Computed values

At the DFT (r2SCAN) level, PtZr [P4/nmm] (remark: the magnetic order is undecided) shows a maximum on-site magnetic moment of 0.20 μ_B, a μ_0M_s of 0.15 T, a Fermi-level spin polarization magnitude of 15 % and an energy gain of the FM state over the most stable alternative spin configuration of 1 meV per magnetic atom. At the DFT (r2SCAN) level, CrVO4-type VPO4 [Cmcm] shows a maximum on-site magnetic moment of 1.50 μ_B, a μ_0M_s of 0.00 T and an energy gain of the FM state over the most stable alternative spin configuration of -32 meV per magnetic atom. As measured, it has an ordered moment of 0.8 μB (for V, at 2 K, by neutron diffraction, on a powder). At the r2SCAN+U level, MoCrO3 [R-3] shows a maximum on-site magnetic moment of 2.42 μ_B, a μ_0M_s of 0.00 T and an energy gain of the FM state over the most stable alternative spin configuration of -171 meV per magnetic atom. At the DFT (r2SCAN) level, Tc2Ti2Sc [R-3m] shows a maximum on-site magnetic moment of 0.48 μ_B, a μ_0M_s of 0.00 T, a Fermi-level spin polarization magnitude of 0.00 % and an energy gain of the FM state over the most stable alternative spin configuration of -6 meV per magnetic atom. At the r2SCAN+U level, double perovskite MoCoBa2O6 shows a maximum on-site magnetic moment of 2.64 μ_B, a μ_0M_s of 0.00 T and an energy gain of the FM state over the most stable alternative spin configuration of -9 meV per magnetic atom. As measured, it has an ordered moment of 2 μB (for Co, 4 K, neutron diffraction). According to DFT (r2SCAN), L12 Mn3Sb [Pm-3m] has a maximum on-site magnetic moment of 4.01 μ_B, a μ_0M_s of 0.57 T, a Fermi-level spin polarization magnitude of 49 % and an energy gain of the FM state over the most stable alternative spin configuration of -119 meV per magnetic atom. According to DFT (r2SCAN), Nb11CoAs4Te12 [Pm] (remark: the magnetic order is undecided) has a maximum on-site magnetic moment of 1.80 μ_B, a μ_0M_s of 0.04 T, a Fermi-level spin polarization magnitude of 10 % and an energy gain of the FM state over the most stable alternative spin configuration of 3 meV per magnetic atom. At the DFT (r2SCAN) level, Al2IrFe [Fm-3m] shows a maximum on-site magnetic moment of 1.34 μ_B, a μ_0M_s of 0.03 T, a Fermi-level spin polarization magnitude of 37 % and an energy gain of the FM state over the most stable alternative spin configuration of -55 meV per magnetic atom. At the r2SCAN+rVV10 level, AlMn2N3 [P3m1] shows a maximum on-site magnetic moment of 2.92 μ_B, a μ_0M_s of 0.00 T, a Fermi-level spin polarization magnitude of 0.00 % and an energy gain of the FM state over the most stable alternative spin configuration of -173.9 meV per magnetic atom. At the DFT (r2SCAN) level, Ir3CsO6 [P-31m] (remark: the magnetic order is undecided) shows a maximum on-site magnetic moment of 0.11 μ_B, a μ_0M_s of 0.04 T, a Fermi-level spin polarization magnitude of 33 % and an energy gain of the FM state over the most stable alternative spin configuration of 0.0 meV per magnetic atom. According to DFT (r2SCAN), FeCoSi [Pnma] has a maximum on-site magnetic moment of 2.61 μ_B, a μ_0M_s of 1.21 T, a Fermi-level spin polarization magnitude of 46 % and an energy gain of the FM state over the most stable alternative spin configuration of 41 meV per magnetic atom. According to r2SCAN+U, cubic double perovskite IrCeBa2O6 has a maximum on-site magnetic moment of 0.48 μ_B, a μ_0M_s of 0.08 T, a Fermi-level spin polarization magnitude of 100 % and an energy gain of the FM state over the most stable alternative spin configuration of 15 meV per magnetic atom. At the DFT (r2SCAN) level, Ba2Ir3O10 [C2/m] shows a maximum on-site magnetic moment of 0.83 μ_B, a μ_0M_s of 0.00 T and a Fermi-level spin polarization magnitude of 0.00 %. According to DFT (r2SCAN), Na7EuBe8GeO32As7 [C2] (remark: the magnetic order is undecided) has a maximum on-site magnetic moment of 6.73 μ_B, a μ_0M_s of 0.12 T and an energy gain of the FM state over the most stable alternative spin configuration of 0.0 meV per magnetic atom. According to r2SCAN+U+rVV10, Li4Ni9O11 [R-3m] (remark: the magnetic order is undecided) has a maximum on-site magnetic moment of 1.68 μ_B, a μ_0M_s of 0.11 T and an energy gain of the FM state over the most stable alternative spin configuration of -85 meV per magnetic atom. According to r2SCAN+U+rVV10, Cr3Fe2O12 [Pbcn] has a maximum on-site magnetic moment of 3.96 μ_B, a μ_0M_s of 0.00 T and an energy gain of the FM state over the most stable alternative spin configuration of -9 meV per magnetic atom.